{"compound": "Ga4Te2SeS", "space_group": "P3m1, No. 156", "method": "DFT-LDA", "elastic constant C33 [GPa]": 31.65, "elastic constant C44 [GPa]": 8.95, "isotropic Poisson ratio (VRH)": 0.273}
{"compound": "Ti2S3Se", "system": "two-dimensional crystal", "method": "GGA-PBEsol", "WF [eV]": 5.60}
{"compound": "Ca3ZnF8", "space_group": "Cmmm, No. 65", "system": "-2.4% biaxial strain in the (100) plane", "method": "GGA-PBE", "average electron effective mass [m_e]": 0.61}
{"compound": "WMoS3Te", "space_group": "P3m1, No. 156", "method": "DFT-LDA", "average electron effective mass [m_e]": 0.54}
{"compound": "In2ClI", "space_group": "Amm2, No. 38", "system": "+3.6% biaxial strain in the (001) plane, other dimensions held", "method": "LDA (VWN)", "theoretical VBM–CBM gap [eV]": 1.22}
{"compound": "Pd6SnGeSi", "space_group": "P-6, No. 174", "method": "MACE-MPA-0 (machine-learned potential)", "ΔEf [eV atom⁻¹]": -0.59}
{"compound": "SrCaHfSnO6", "space_group": "F-43m, No. 216", "system": "on the lattice of BaCaHfSnO6", "method": "HSE06@PBE", "theoretical VBM–CBM gap [eV]": 5.38}
{"compound": "TiMo2SnSe8", "space_group": "C2/m, No. 12", "method": "GGA-PBEsol", "density of states within about 0.4 eV of the Fermi energy [states/eV per atom]": 0.493}
{"compound": "FePtPdNi", "space_group": "Pmmm", "method": "MACE-MPA-0 (machine-learned potential)", "GH [GPa]": 83.24, "modulus of elasticity (Hill average) [GPa]": 218.4}
{"compound": "WCrO6", "space_group": "P4/mmm", "system": "-2% biaxial strain in the (001) plane", "method": "PBEsol+U", "remark": "doubtful", "maximum local spin moment [μ_B]": 0.420}
{"compound": "HfZrO4", "space_group": "P21/c", "method": "r2SCAN meta-GGA", "E − E(C2/m) [meV per atom]": 9.41}
{"compound": "SrZrGaSb", "space_group": "Amm2, No. 38", "method": "GGA-PBE", "ΔEf [eV atom⁻¹]": -0.44}
{"compound": "AlNbO4", "space_group": "Imm2, No. 44", "method": "GGA-PBE", "volume per atom [Å³/atom]": 16.9}
{"compound": "EuFe4Ge2", "space_group": "P42/mnm", "method": "PBE+U", "ΔEf [eV atom⁻¹]": -0.13}
{"compound": "PtNiGe", "space_group": "Pmn21, No. 31", "method": "r2SCAN meta-GGA", "volume per atom [Å³/atom]": 14.1}
{"compound": "SnSi4C5", "space_group": "P3m1, No. 156", "method": "GGA-PBEsol", "incompressibility [GPa]": 198}
{"compound": "Li2CdSnPb2", "space_group": "R3m, No. 160", "method": "MACE-MPA-0 (machine-learned potential)", "ΔEf [eV atom⁻¹]": -0.15}
{"compound": "WMoS2Se2", "space_group": "P3m1", "system": "+1.2% biaxial strain in the (0001) plane", "method": "GFN1-xTB (tight binding)", "softest optical mode frequency at q = 0 (negative if unstable) [cm⁻¹]": 21.20}
{"compound": "HfZr3Se8", "space_group": "P-42m, No. 111", "method": "r2SCAN+rVV10", "theoretical VBM–CBM gap [eV]": 0.81}
{"compound": "CoPd", "space_group": "P3m1, No. 156", "method": "EAM (force field)", "volume per atom [Å³/atom]": 13.2}
{"compound": "Zn", "space_group": "Fmmm, No. 69", "observed": "Zn (P63/mmc): volume 15.21 Å³/atom (diffraction)", "method": "PET-OMat-S (machine-learned potential)", "remark": "doubtful: it relaxed to a cell whose proportions differ from the given one's by over 8%", "volume per atom [Å³/atom]": 15.4}
{"compound": "InGaN2", "space_group": "P63mc, No. 186", "system": "at 2 GPa", "observed": "In0.5Ga0.5N (alloy, wurtzite, P63mc): band gap 1.75 eV (film, 295 K, optical absorption)", "method": "GGA-PBE", "remark": "doubtful: the gap is so narrow that the bands may be crossed or inverted", "theoretical VBM–CBM gap [eV]": 0.12}
{"compound": "In3NSb2", "space_group": "Immm, No. 71", "system": "at 3 GPa", "method": "PBE+D3(BJ)", "volume per atom [Å³/atom]": 21.4}
{"compound": "cubic LaAlO3", "observed": "volume 11.08 Å³/atom (diffraction)", "method": "GGA-PBE", "volume per atom [Å³/atom]": 11.1}
{"compound": "Li2ZnSnS4", "space_group": "I-4, No. 82", "method": "SCAN", "harmonic average of the effective mass of holes over crystal directions [m_e]": 0.638}
{"compound": "Mn2PdZn", "space_group": "P4/mmm, No. 123", "method": "PET-OMat-S (machine-learned potential)", "remark": "not the ground state", "ΔEf [eV atom⁻¹]": -0.07}
{"compound": "Mg2AsCl", "space_group": "R3m, No. 160", "system": "on the lattice of Mg2PCl", "method": "GGA-PBEsol", "softest optical mode frequency at q = 0 (negative if unstable) [cm⁻¹]": 49.40}
{"compound": "C5Si", "space_group": "P3m1", "method": "GGA-PBE", "volume per atom [Å³/atom]": 7.3}
{"compound": "Cd4HgSe5", "space_group": "Imm2, No. 44", "method": "GGA-PBEsol", "softest optical mode frequency at q = 0 (negative if unstable) [cm⁻¹]": 23.67}
{"compound": "Ru3Ga", "space_group": "Fm-3m, No. 225", "method": "r2SCAN meta-GGA", "magnetic moment per atom [Bohr magnetons per atom]": 0.61}
{"compound": "In4C3", "space_group": "R-3m", "method": "GGA-PBEsol", "crystallographic density Dx [g/cm^3]": 7.025, "mean nearest-neighbor separation [angstrom]": 2.224, "lattice parameter along the a axis [angstrom]": 3.730, "c [angstrom]": 29.16, "average distance from the In site to its first coordination shell [angstrom]": 2.295}
{"compound": "Au3Ag2Sn", "space_group": "C2/m, No. 12", "system": "-1.5% biaxial strain in the (001) plane", "method": "r2SCAN meta-GGA", "lattice parameter along the a axis [angstrom]": 8.865, "unit-cell parameter b [angstrom]": 4.874, "c [angstrom]": 5.795, "crystallographic density Dx [g/cm^3]": 14.03, "mean nearest-neighbor separation [angstrom]": 2.837, "shortest Ag–neighbor distance in the first coordination shell [angstrom]": 2.833}